We ran r²SCAN on CsIF₈ (space group I4mm) and found that its magnetic moment per atom is 0.00 μB per atom.
We ran HSE on hexagonal Na3Bi (space group P63/mmc) and found that its magnetic moment per atom is 0.00 μB per atom.
We ran r²SCAN on Cs₂CuO₂ (space group Ibam) and found that its magnetic moment per atom is 0.00 μB per atom.
We ran r²SCAN+U on NiFe₂TcO₆ (space group Pc) and found that its magnetic moment per atom is 0.50 μB per atom.
We ran GGA-PBE on CdP4 (space group P21/c) and found that its magnetic moment per atom is 0.00 μB per atom.
We ran r²SCAN on chromium silicon telluride (space group R-3) (remark: the magnetic order is undecided) and found that its magnetic moment per atom is 0.60 μB per atom. In experiments on it, the saturation moment per atom is 0.572 μB (single crystal, 2 K, SQUID magnetometry).
When V₂BeB₂ (space group P4/mbm) is calculated with r²SCAN, the magnetic moment per atom is 0.00 μB per atom.
We ran r²SCAN+rVV10 on LaNdGeS (space group I-4m2) (remark: 4f moments left out) and found that its magnetic moment per atom is 0.00 μB per atom.